{"formula": "wurtzite CdTe", "sg": "P63mc", "case": "-1% biaxial strain in the (0001) plane", "xc": "PBE", "remark": "without LO-TO splitting", "highest zone-center phonon [cm-1]": 135, "measured": "unstrained CdTe (F-43m): highest zone-centre phonon 141 cm⁻¹ (Raman scattering)"}